First-principles data

ordered KBr$_{0.5}$I$_{0.5}$ (space group No. 166)
functional: RS-DDH
computed band-gap energy: 6.2 eV

In$_{2}$RbCsI$_{4}$ (space group No. 5)
functional: DSH
computed band-gap energy: 3.7 eV

HZnOF (space group No. 62)
functional: DFT-HSE06
computed band-gap energy: 4.8 eV
measured: HZnOF (Pna21): optical gap = 3.6 eV (298 K, direct transition assumed in Tauc analysis, UV-Vis Tauc plot)

Ga4Al3As7 (space group R3m)
functional: DFT-HSE06
computed band-gap energy: 1.8 eV

Al4P2AsSb (space group P3m1), on the lattice of Ga4P2AsSb
functional: WC
computed band-gap energy: 0.5 eV

Ga$_{2}$SrP$_{2}$ (space group No. 194)
functional: DFT-HSE06
computed band-gap energy: 0.6 eV

ZnMnO$_{2}$ (space group No. 115)
functional: DFT-HSE06
remark: doubtful
computed band-gap energy: 0.8 eV

ScAu$_{2}$BO$_{4}$ (space group No. 82), at the lattice parameters of Ag$_{2}$ScBO$_{4}$
functional: AM05
computed band-gap energy: 0.0 eV

PtSrGe$_{3}$ (space group No. 107), at the lattice parameters of SrNiGe$_{3}$
functional: DFT-HSE06
computed band-gap energy: 0.0 eV
measured: unstrained PtSrGe3 (BaNiSn3 type, I4mm): band gap = 0 eV (a metal, no gap)

Mg$_{3}$Te$_{2}$Se (space group No. 71)
functional: DFT-HSE06
computed band-gap energy: 1.1 eV

Sn3O4 (space group P21/c), +1% uniaxial strain along [001]
functional: DFT-HSE06
computed band-gap energy: 2.5 eV
measured: Sn3O4 (P21/c): band gap = 2.61 eV (nanostructure, diffuse reflectance)

wurtzite GaN (space group P63mc), +1% biaxial strain in the (10-10) plane
functional: GLLB-SC
computed band-gap energy: 2.9 eV
measured: unstrained GaN (wurtzite, P63mc): band gap = 3.42 eV (300 K)

BiPdBaO$_{6}$ (space group No. 149)
functional: DFT-HSE06
computed band-gap energy: 0.0 eV

InIrNbLi (space group No. 216)
functional: DFT-PBEsol
computed band-gap energy: 0.5 eV

Tl$_{3}$NaBr$_{4}$ (space group No. 65), +2% axial strain in the [010] direction
functional: r2SCAN0+SOC
computed band-gap energy: 3.3 eV

BaSrH3Br (space group C2/m)
functional: GW (G₀W₀@r2SCAN)
computed band-gap energy: 4.0 eV

Al$_{4}$In$_{3}$P$_{4}$As$_{3}$ (space group No. 160)
functional: HSE12
computed band-gap energy: 1.5 eV

InHg$_{2}$KSe$_{4}$ (space group No. 23)
functional: DFT-HSE06
computed band-gap energy: 2.2 eV

Sb$_{2}$Te$_{3}$ (space group No. 109), at the lattice parameters of In$_{2}$Te$_{3}$
functional: DFT-HSE06
computed band-gap energy: 0.4 eV
measured: unstrained Sb2Te3 (rhombohedral, R-3m): band gap = 0.3 eV

Hf2S3Te (space group P3m1)
functional: HSE12s
computed band-gap energy: 0.0 eV

Y3AlC (space group Pm-3m)
functional: HSEsol
computed band-gap energy: 0.0 eV

ordered Sr$_{0.25}$Ca$_{0.75}$Ge (space group No. 8), under uniaxial strain of +2% in the [100] direction, other dimensions fixed
functional: DFT-HSE06
computed band-gap energy: 0.0 eV

SrZrN2 (space group R-3m)
functional: M06-SX
computed band-gap energy: 1.3 eV

Zn$_{2}$Cd$_{3}$SeTe$_{4}$ (space group No. 119)
functional: DFT-HSE06
computed band-gap energy: 1.6 eV

Co$_{2}$SbAsS$_{2}$ (space group No. 4)
functional: optB88-vdW+U
computed band-gap energy: 0.7 eV

SnMoTi$_{2}$ (space group No. 63)
functional: DFT-HSE06
computed band-gap energy: 0.0 eV

CdHgZn2Te4 (space group Cm), +2% uniaxial strain along [100], other dimensions held
functional: DFT (LDA)
computed band-gap energy: 0.4 eV

Bi$_{2}$Mg$_{2}$Sr (space group No. 139), biaxial ε$_{∥}$ = +2%, (001) plane
functional: MN12-SX
computed band-gap energy: 0.6 eV

Ca2SnF8 (space group C2/m), +1.5% shear strain between [010] and [001]
functional: DFT-r2SCAN
computed band-gap energy: 5.7 eV

TiSi$_{3}$C$_{4}$ (space group No. 156), +0.8% axial strain in the [0001] direction
functional: DFT-HSE06
computed band-gap energy: 1.6 eV

BaAg2S2 (space group P-3m1)
functional: DFT-HSE06
computed band-gap energy: 2.1 eV

WNbTa$_{4}$ (space group No. 12), biaxial ε$_{∥}$ = +0.8%, (010) plane
functional: DFT-PBEsol
computed band-gap energy: 0.0 eV